Computed values

## V2CdCl6 (C2/m)
r2SCAN+D3(BJ) results
remark: not the ground state; doubtful
harmonic average of the effective mass of holes over crystal directions: 5.489 m_e

## BiGa<sub>4</sub>Sb<sub>3</sub> (I4mm)
rVV10 results
calculated energy gap: 0.0 eV

## AlMgPt<sub>2</sub> (P4/mmm)
r²SCAN results
c<sub>33</sub>: 226.7 GPa
c<sub>44</sub>: 91.76 GPa
Poisson's ratio (Voigt–Reuss–Hill average): 0.311
polycrystalline longitudinal elastic wave velocity v<sub>l</sub>: 4.722 km/s
aggregate shear-wave velocity V<sub>S</sub>: 2.475 km/s
Debye temperature from elastic constants: 336.1 K

## ordered Cd<sub>0.25</sub>Zn<sub>0.75</sub>O (Pmm2)
LDA results
calculated energy gap: 0.2 eV
lab value: Cd0.25Zn0.75O (alloy, P63mc): band gap 2.46 eV (film, near-band-edge luminescence)

## YAlCl6 (C2)
HSE06+D3 results
calculated minimum direct band gap: 6.051 eV

## MgAl2GeN4 (I-42m), +3% biaxial strain in the (100) plane
AM05 results
volume: 11 Å^3/atom

## Ge<sub>7</sub>Pb (I-42m)
r²SCAN results
formation energy per atom: 0.1 eV atom⁻¹

## ordered YSBr<sub>0.5</sub>I<sub>0.5</sub> (Pmm2)
r2SCAN0 results
calculated minimum direct band gap: 4.637 eV

## NiSiZn (P4<sub>2</sub>/mmc)
SevenNet-0 (machine-learned potential) results
remark: without LO-TO splitting
maximum zone-center phonon frequency (no LO-TO splitting): 312 cm-1

## GaNiPdTi (F-43m), using the TiPdNiAl cell parameters
OFR2 results
density of states N(E) averaged over approximately E<sub>F</sub> ± 0.2 eV: 0.811 states/eV per atom
average electron speed at the Fermi level: 3.089 10⁵ m/s
highest spin moment of any atom: 0.000 μ_B

## InPO4 (Cmmm), +3.6% shear strain between [010] and [100]
HSE06 results
mean nearest-neighbour distance: 1.762 Å
minimum first-shell distance around P: 1.625 Å
longest P bond length in the first coordination shell: 1.816 Å

## AgCNO (Cmcm)
r2SCAN+D3(BJ) results
calculated energy gap: 2.2 eV
lab value: optical gap 4.0 eV (optical)

## GaN<sub>2</sub>Y (P-4m2), uniaxial strain ε = -0.5% along [100]
LDA results
calculated minimum direct band gap: 1.855 eV

## In<sub>3</sub>Sc (I4/mmm), using the YIn<sub>3</sub> cell parameters
r²SCAN results
density of states N(E) averaged over approximately E<sub>F</sub> ± 0.2 eV: 0.561 states/eV per atom
average electron speed at the Fermi level: 7.087 10⁵ m/s
Drude plasma energy ħω_p averaged over directions: 5.797 eV
bare in-plane plasma frequency ω<sub>p</sub>,ab: 5.644 eV
intraband plasma frequency ω<sub>p</sub> (E ∥ c): 6.093 eV
direction-averaged resistivity scaling figure of merit (ρ<sub>0λ</sub>): 11.28 10⁻¹⁶ Ω m²

## Ba<sub>2</sub>SrY (Pmmm)
LDA results
density of states N(E) averaged over approximately E<sub>F</sub> ± 0.2 eV: 1.069 states/eV per atom
average electron speed at the Fermi level: 2.795 10⁵ m/s

## TaRh (Cmcm)
r²SCAN results
density ρ: 14.70 g cm⁻³
mean nearest-neighbour distance: 2.591 Å
cell parameter a: 2.899 Å
b: 9.979 Å
cell parameter along the c axis: 4.433 Å
⟨d<sub>NN</sub>⟩ (Rh site, 11-fold coordination): 2.779 Å

## GaSc<sub>3</sub>Zn<sub>2</sub> (P4/mmm)
r2SCAN+SOC results
volume: 19 Å^3/atom

## Ba<sub>2</sub>Ni<sub>2</sub>O<sub>7</sub>SSr<sub>4</sub> (P-1)
GGA-PBEsol results
average nearest-neighbor distance for sulfur atoms: 2.835 Å

## CuRhW<sub>2</sub> (I4/mmm)
GGA-PBEsol results
density ρ: 15.77 g cm⁻³
mean nearest-neighbour distance: 2.641 Å
cell parameter a: 3.735 Å
cell parameter along the c axis: 8.064 Å
⟨d<sub>NN</sub>⟩ (Cu site, 12-fold coordination): 2.712 Å

## ordered LaBr<sub>2</sub>I<sub>0.5</sub>Cl<sub>0.5</sub> (Amm2), P = 4 GPa
GGA-PBEsol results
lowest q = 0 optical phonon frequency ν<sub>opt</sub> (minus sign if imaginary): 61.47 cm-1
average ε<sub>∞</sub>: 5.383
static refractive index n(0) averaged over directions: 2.320

## CoNb<sub>2</sub>Si<sub>2</sub> (Immm)
HSE06 results
remark: without LO-TO splitting
maximum zone-center phonon frequency (no LO-TO splitting): 491 cm-1

## IrMo<sub>3</sub> (P2/m)
GGA-PBEsol results
density of states N(E) averaged over approximately E<sub>F</sub> ± 0.2 eV: 0.973 states/eV per atom
average electron speed at the Fermi level: 4.067 10⁵ m/s

## CdPb<sub>2</sub>SeTe<sub>2</sub> (Imm2)
optB88-vdW results
remark: doubtful: it includes the strain energy of another functional's geometry
formation energy per atom: -0.4 eV atom⁻¹

## GaInO<sub>4</sub>Zn (R3m), P = 4 GPa
r²SCAN results
cell parameter a: 3.297 Å
cell parameter along the c axis: 25.61 Å
density ρ: 6.488 g cm⁻³
mean nearest-neighbour distance: 1.971 Å
minimum first-shell distance around Zn: 1.957 Å
longest Zn bond length in the first coordination shell: 1.982 Å
lab value: GaInO4Zn (amorphous): density 5.9 g/cm³ (film, X-ray reflectivity)

## GeMgSe<sub>2</sub> (P-3m1)
GGA-PBEsol results
calculated minimum direct band gap: 0.787 eV

## Br<sub>3</sub>I<sub>2</sub>InTl<sub>4</sub> (C2/m)
r²SCAN results
remark: doubtful
harmonic average of the effective mass of holes over crystal directions: 0.734 m_e

## InRuSc<sub>2</sub> (P4/mmm), P = 1.5 GPa
AM05 results
density of states N(E) averaged over approximately E<sub>F</sub> ± 0.2 eV: 0.357 states/eV per atom
average electron speed at the Fermi level: 5.412 10⁵ m/s

## Bi4SeTe5 (R-3m), +1.6% uniaxial strain along [1-100]
r2SCAN+rVV10 results
strain-induced change in total energy: 1.431 meV atom⁻¹
axial stress under uniaxial loading (tensile positive): 0.853 GPa

## MgZnLa4N4 (Cmmm)
r²SCAN results
average nearest-neighbor distance around Zn (CN = 2): 2.060 Å

## MgNbPt<sub>2</sub> (P4/mmm)
HSE06 results
c<sub>44</sub>: 120.4 GPa
Poisson's ratio (Voigt–Reuss–Hill average): 0.262
polycrystalline longitudinal elastic wave velocity v<sub>l</sub>: 4.800 km/s
aggregate shear-wave velocity V<sub>S</sub>: 2.728 km/s
Debye temperature from elastic constants: 360.3 K

## BaBe<sub>2</sub>P<sub>2</sub> (I4/mmm)
HSE12 results
calculated minimum direct band gap: 1.173 eV

## AgAl<sub>2</sub>CuTe<sub>4</sub> (I-42m)
r²SCAN results
volume: 29 Å^3/atom